FeBi2Se4, sheet, +3% biaxial strain in its plane by PBE => maximum spin magnetic moment on a single atom 0.002 μ_B
Sc2BiTiO6 [R32] by PBE => maximum spin magnetic moment on a single atom 0.249 μ_B
VHfO4 [P-4m2], at 20 GPa by rSCAN => maximum spin magnetic moment on a single atom 1.083 μ_B
Gd2PtCd2In6 [P4/mmm] by PBE+U => maximum spin magnetic moment on a single atom 6.950 μ_B
V5K4O12 [P-3m1] by PBE+U => maximum spin magnetic moment on a single atom 2.220 μ_B
Cu6MnV2F18 [P-3m1] by PBE+U => maximum spin magnetic moment on a single atom 4.670 μ_B
Mn4NbBaO8 [P4/m] by r2SCAN => maximum spin magnetic moment on a single atom 3.840 μ_B
Al8Fe4Eu [I4/mmm] by PBE+U => maximum spin magnetic moment on a single atom 6.680 μ_B
Fe2BiScO6 [R3] by r2SCAN+rVV10 (remark: not the ground state) => maximum spin magnetic moment on a single atom 3.881 μ_B
cubic rubidium trifluoromanganate, -3% biaxial strain in the (001) plane by PBE+U => maximum spin magnetic moment on a single atom 4.608 μ_B
NbVO4 [Cmmm], on the lattice of TaNbO4 by PBEsol (remark: doubtful) => maximum spin magnetic moment on a single atom 1.167 μ_B
inverse spinel Ga2FeO4 [Imma] by PBE+U => maximum spin magnetic moment on a single atom 3.730 μ_B
NbRuBa2O6 [P4/mmm] by HSE06 => maximum spin magnetic moment on a single atom 0.829 μ_B
La2Fe2AlB2 [C2/c] by PBE => maximum spin magnetic moment on a single atom 0.000 μ_B
Ga2Pd3Gd [P6/mmm] by PBE+U => maximum spin magnetic moment on a single atom 6.950 μ_B
AgCrSe2 [R3m], spins alternating (10-10) planes by mBJ => maximum spin magnetic moment on a single atom 2.714 μ_B; vs experiment: AgCrSe2 (layered R3m, ordered Ag): ordered moment = 2.58 μB (for Cr, 1.5 K, neutron powder diffraction)